{"compound": "ordered Hf0.5Ti0.5S1.5Se0.5", "space_group": "Pm", "system": "biaxially strained by +1% in the (100) plane", "method": "DFT-r2SCAN", "theoretical direct band gap [eV]": 0.532}
{"compound": "MgHg5S6", "space_group": "C222", "method": "DFT-PBEsol", "remark": "doubtful: the gap is so narrow that the bands may be crossed or inverted", "theoretical direct band gap [eV]": 0.039}
{"compound": "Bi4As2Se3", "space_group": "P-3m1", "method": "r2SCAN+D3(BJ)", "theoretical direct band gap [eV]": 0.511}
{"compound": "GeClF3", "space_group": "Cmc2_1", "system": "pressurized to 3 GPa", "method": "MS0", "theoretical direct band gap [eV]": 5.006}
{"compound": "Mg3Cd2ZnTe6", "space_group": "P-4m2", "system": "+1% uniaxial strain parallel to [001]", "method": "HSE12s", "theoretical direct band gap [eV]": 2.377}
{"compound": "Cd3SbCl3", "space_group": "Pm-3m", "system": "in the Cd3SbBr3 lattice", "method": "DFT-HSE06", "remark": "doubtful", "theoretical direct band gap [eV]": 0.915}
{"compound": "NbSe2Cl2", "system": "two-dimensional crystal, uniaxial ΔL/L_0 = -2% along the in-plane direction orthogonal to a shortest lattice vector", "method": "HSE12", "theoretical direct band gap [eV]": 2.544}
{"compound": "Hf4SnS3Se7", "space_group": "P3m1", "method": "rev-vdW-DF2", "theoretical direct band gap [eV]": 1.120}
{"compound": "ordered CdTe0.75Se0.25", "space_group": "P-43m", "system": "biaxially strained by -1.6% in the (001) plane", "method": "PBEsol+D3", "theoretical direct band gap [eV]": 0.449}
{"compound": "K2TiBr4I2", "space_group": "C2/m", "method": "DFT-r2SCAN", "theoretical direct band gap [eV]": 1.595}
{"compound": "CuPS3", "space_group": "P42/mnm", "system": "at 3 GPa", "method": "DFT (LDA)", "theoretical direct band gap [eV]": 1.393, "expt.": "CuPS3 (P42/mnm) at ambient pressure: band gap = 2.2 eV (298 K, UV-vis diffuse reflectance)"}
{"compound": "C6H5NSe3", "space_group": "P2_1/m", "system": "pressurized to 1 GPa", "method": "HSE06+D3(BJ)", "theoretical direct band gap [eV]": 1.303, "hole conductivity effective mass (directional harmonic mean) [m₀]": 1.848}
{"compound": "RbAgHgSe2", "space_group": "I-4m2", "method": "SCAN", "theoretical direct band gap [eV]": 0.414}
{"compound": "SrIn2CdCl6", "space_group": "R3", "system": "on the lattice of CaIn2CdCl6", "method": "DFT-r2SCAN", "theoretical direct band gap [eV]": 3.881}
{"compound": "PbSiAs2", "space_group": "I-42d", "method": "DFT-r2SCAN", "remark": "doubtful: the gap is so narrow that the bands may be crossed or inverted", "theoretical direct band gap [eV]": 0.278}
{"compound": "NaRb2Ag3BiSb", "space_group": "R3m", "method": "WC", "theoretical direct band gap [eV]": 1.105}
{"compound": "CuGaCl4", "space_group": "I-4", "method": "DFT-r2SCAN", "theoretical direct band gap [eV]": 2.420}
{"compound": "fcc Ar", "space_group": "Fm-3m", "system": "under biaxial strain of +1.6% in the (111) plane, other dimensions fixed", "method": "GLLB-SC", "theoretical direct band gap [eV]": 15.33, "expt.": "unstrained Ar (solid, Fm-3m): band gap = 13.85 eV (exciton series limit, solidified gas, electron energy loss)"}
{"compound": "GaBr2I", "space_group": "C2/m", "system": "pressurized to 4 GPa", "method": "HSE06+D3(BJ)", "theoretical direct band gap [eV]": 3.816}
{"compound": "CdBe4S3Te2", "space_group": "Imm2", "method": "DFT-HSE06", "theoretical direct band gap [eV]": 2.147}
{"compound": "C2HgN2", "space_group": "I-42d", "method": "MN12-SX", "theoretical direct band gap [eV]": 6.584}
{"compound": "C2As2F12N2Te4", "space_group": "P2_1/c", "system": "pressurized to 4 GPa", "method": "DSH", "theoretical direct band gap [eV]": 2.711}
{"compound": "BaCd2P2", "space_group": "P-3m1", "system": "biaxially strained by +1.5% in the (11-20) plane", "method": "HSE06@PBE", "theoretical direct band gap [eV]": 1.242, "expt.": "unstrained BaCd2P2 (P-3m1): band gap = 1.51 eV (extrapolated with Varshni's formula, for 0 K, by photoluminescence)"}
{"compound": "chalcopyrite AgAlS2", "space_group": "I-42d", "system": "applied [110]–[001] shear of +3%", "method": "PBEsol+D3(BJ)", "theoretical direct band gap [eV]": 1.823, "expt.": "unstrained AgAlS2 (chalcopyrite, I-42d): band gap = 3.13 eV"}
{"compound": "MnAlGe", "space_group": "I4mm", "method": "PBEsol+SOC", "theoretical direct band gap [eV]": 0.535}
{"compound": "PbZn2O3", "space_group": "Immm", "method": "DFT-HSE06", "theoretical direct band gap [eV]": 2.898, "isotropic shear modulus μ (Hill approximation) [GPa]": 49.92, "Hill-averaged Young's modulus [GPa]": 133.3, "Poisson's ratio (Voigt–Reuss–Hill average)": 0.336, "longitudinal sound speed in the polycrystalline material [km/s]": 4.886, "v_t (polycrystal) [km/s]": 2.430}
{"compound": "Rb2InGaAs2O", "space_group": "Cm", "system": "at 4 GPa", "method": "DD-RSH-CAM", "theoretical direct band gap [eV]": 2.239}
{"compound": "Ga3BN3P", "space_group": "Cm", "system": "on the lattice of Al3BN3P", "method": "DFT-HSE06", "theoretical direct band gap [eV]": 0.811}
{"compound": "C8H4F2O2", "space_group": "C2/c", "method": "DD-r2SCANH+SOC", "theoretical direct band gap [eV]": 7.304}
{"compound": "C2H4N2O2", "space_group": "P2_1/c", "system": "pressurized to 3 GPa", "method": "LAK", "theoretical direct band gap [eV]": 3.821}
{"compound": "Th4N2Bi2SO", "space_group": "C222", "system": "+1.5% biaxial strain in the (100) plane", "method": "LAK", "theoretical direct band gap [eV]": 0.440}
{"compound": "ordered In0.5Ga0.5S0.5Se0.5", "space_group": "R3m", "method": "HSE06+D3", "theoretical direct band gap [eV]": 1.582}